{"formula": "(100)-oriented costibite CoSbS surface", "sg": "Pmn2_1, orthorhombic", "case": "film 9.1 angstroms in thickness", "xc": "GGA-PBE", "specific surface energy [J/m^2]": 1.0}
{"formula": "hcp Sc", "sg": "P63/mmc", "case": "(0001) surface, 7.6 Å film", "xc": "rSCAN", "work function Φ [eV]": 3.8, "experiment": "Sc (P63/mmc): work function 3.5 eV"}
{"formula": "Mg1 O4 Zn3", "sg": "R3m, rhombohedral", "xc": "HSEsol", "theoretical band gap Eg [eV]": 2.7, "experiment": "Mg0.25Zn0.75O (alloy, wurtzite, P63mc): band gap 3.8 eV (film, 300 K, optical absorption)"}
{"formula": "cubic SiP2", "case": "C atom occupying a P lattice site, 1 in every 16 substituted", "xc": "GGA-PBEsol", "cell length a [Å]": 5.631, "mean dopant-site bond length (CN = 4) [Å]": 2.001, "relative change in volume per atom [%]": -3.214}
{"formula": "(11-20)-oriented Cd1 Mn1 Se2 surface", "sg": "R3m, rhombohedral", "case": "film 8.6 angstroms in thickness", "xc": "GGA-PBE", "theoretical band gap Eg [eV]": 0.5}
{"formula": "(100)-oriented Mo1 Nb2 W2 surface", "sg": "C2/m, monoclinic", "case": "film 6.5 angstroms in thickness", "xc": "GGA-PBE", "remark": "doubtful: it includes the strain energy of another functional's geometry", "specific surface energy [J/m^2]": 3.0}
{"formula": "Ge6 Si5 Sn1", "sg": "P3m1, trigonal", "case": "C atom occupying a Ge lattice site (site 5 of 6), 4.17% C doping", "xc": "GGA-PBE", "cell length a [Å]": 3.992, "c-axis length [Å]": 19.59, "mean dopant-site bond length (CN = 4) [Å]": 2.063, "relative change in volume per atom [%]": -2.863}
{"formula": "(100)-oriented O4 Ta1 V1 surface", "sg": "I-4m2, tetragonal", "case": "film 3.9 angstroms in thickness", "xc": "GGA-PBEsol", "EA [eV]": 4.6}